Computed values

Within r²SCAN, MgCoCrS4 (2 1 1) in Imma, #74 is found to have a surface energy of 0.83 J/m².
Within r2SCAN+rVV10, Cs3RbTe3S3 in P1, #1 is found to have a magnetic moment of 0.00 μB per atom.
Mg2GaNbO6 in R3 (temperature: 300) was studied in Boltzmann equation in r2SCAN, where its mean lattice thermal conductivity in r2SCAN at 300 K equals 4.6 W/(m K), its lattice thermal conductivity in its worst direction at 300 K by the Boltzmann equation in r2SCAN equals 4.39 W/(m K), its ratio of the best direction's lattice thermal conductivity to the worst's at 300 K by the Boltzmann equation in r2SCAN equals 1.08, its mean width of the phonons, as a share of their frequency, at 300 K by the Boltzmann equation in r2SCAN equals 3.10 % and its share of the lattice thermal conductivity that is tunnelling between modes at 300 K by the Boltzmann equation in r2SCAN equals 12.00 %.
GaSi2Se in P-3m1, #164 was studied in r2SCAN+rVV10, where its bulk modulus equals 47 GPa.
Within r²SCAN, Mg2AlF7 (1 0 0) in P-1, #2 is found to have a surface energy of 0.71 J/m².
Within PBEsol, ScZrN2 in P63/mmc, #194 is found to have a volume of 11.4 Å³ per atom.
SnMoO2F6 in Amm2, #38 (temperature: 300) was studied in r2SCAN+U+rVV10, where its lattice thermal conductivity along c at 300 K by the Boltzmann equation in r2SCAN+U equals 5.99 W/(m K).
Within r²SCAN, the (150) surface of TiNbRu2 in Cmmm is found to have a surface energy of 2.62 J/m².
In experiments on CuBS2 (I-42d), the band gap is 3.61 eV (powder, UV-Vis diffuse reflectance). CuBS2 in Pna21, #33 was studied in HSE06, where its calculated least direct gap equals 3.52 eV and its density equals 4.04 g/cm³.
Ba2NiTeO6 in R-3m, #166 was studied in r2SCAN+U, where its largest atomic moment equals 1.68 μB, its magnetisation equals 0.00 T and its lead of parallel spins over the best other order equals -13 meV per magnetic atom.
Within r2SCAN+rVV10, Ag2MgSiTe4 in I-42m, #121 is found to have a density of 5.25 g/cm³, an energy above competing phases of 30 meV/atom and a cohesive energy of 3.17 eV/atom.
Pb2Ge3Te5 in R3m, #160 was studied in r2SCAN+rVV10, where its volume equals 29.8 Å³ per atom.
Ag3CuI4 in P-43m, #215 was studied in r2SCAN+rVV10, where its calculated least direct gap equals 1.52 eV.
Within HSE06, PbTi3O7 in P21/m, #11 is found to have a volume of 13.3 Å³ per atom.
Mo2CuIn8 in P4/mmm, #123 (spin-orbit: if heavy) was studied in linear response in r2SCAN, where its electron-phonon coupling λ equals 0.24.
Within phonons alone in r2SCAN, at 300 K, Dy2RhCu in Fm-3m, #225 is found to have a mean free path of electrons at 300 K in r2SCAN of 6.8 nm.
In experiments on PbBi2Te4 (R-3m), the band gap is 0.23 eV (an indirect gap, at 17 K, by angle-resolved photoemission, on a single crystal). Within HSE06+D3, PbBi2Te4 in R-3m is found to have a calculated band gap of 0.88 eV.
Within r²SCAN, Nb2Mo2C3 in C2/m, #12 (spin-orbit: if heavy) is found to have a logarithmic mean energy of the phonons that couple in r2SCAN, with any correction for spin-orbit coupling of 26.0 meV, a London penetration depth without defects in r2SCAN, with any correction for spin-orbit coupling of 63 nm, a coherence length without defects in r2SCAN, with any correction for spin-orbit coupling of 46 nm, a spread of the superconducting gap over the Fermi surface in r2SCAN, with any correction for spin-orbit coupling of 49 % and a product of λ and the phonons' mean square energy in r2SCAN, with any correction for spin-orbit coupling of 1074 meV².
Within r2SCAN, harmonic, Sr2MgOsO6 in I4/m, #87 is found to have a top of the phonon spectrum by r2SCAN of 818 cm⁻¹, a lowest phonon among the waves that double the cell (negative if imaginary) by r2SCAN of 38 cm⁻¹, a ratio of the lowest phonon gap's upper edge to its lower (1 if there is no gap) by r2SCAN of 1.03 and a harmonic heat capacity per volume at 298 K by r2SCAN of 2.7 MJ/(m³·K).
Within PBEsol, Be9O6N2 in P63/mmc is found to have a density of 2.91 g/cm³ and an energy above competing phases of 35 meV/atom.
Within r2SCAN+rVV10, TlAlSe2 in I4/mcm, #140 is found to have a bulk modulus of 32 GPa.
RuSiSe in Pmn21, #31 was studied in HSE06, where its complexity factor of the holes in HSE06 equals 1.6, its hole mass in HSE06, in the lightest direction equals 0.26 mₑ, its hole mass in HSE06, in the heaviest direction equals 0.90 mₑ, its least vertical distance from the holes' band to the next, near its edge, in HSE06 equals 0.03 eV, its assured complexity factor of the holes in HSE06 equals 1.5 and its assured density-of-states mass of the holes in HSE06 equals 0.56 mₑ.
LuMoC2 in P63/mmc, #194 was studied in PBEsol, where its bulk modulus equals 246 GPa.
TlTaSe3 in Pnma, #62 (temperature: 300) was studied in Boltzmann equation in PET-MAD, on a structure that the potential relaxed and DFT didn't, where its share of the lattice thermal conductivity that is tunnelling between modes at 300 K by the Boltzmann equation in a learned potential equals 22.92 %, its share of the heat-carrying phonons' scattering that is by four-phonon collisions at 300 K by the Boltzmann equation in a learned potential equals 16.5 %, its free path beyond which half of the heat is carried at 300 K by the Boltzmann equation in a learned potential equals 2.6 nm, its lattice thermal conductivity along a at 300 K by the Boltzmann equation in a learned potential equals 0.24 W/(m K), its lattice thermal conductivity along b at 300 K by the Boltzmann equation in a learned potential equals 1.28 W/(m K) and its lattice thermal conductivity along c at 300 K by the Boltzmann equation in a learned potential equals 0.25 W/(m K).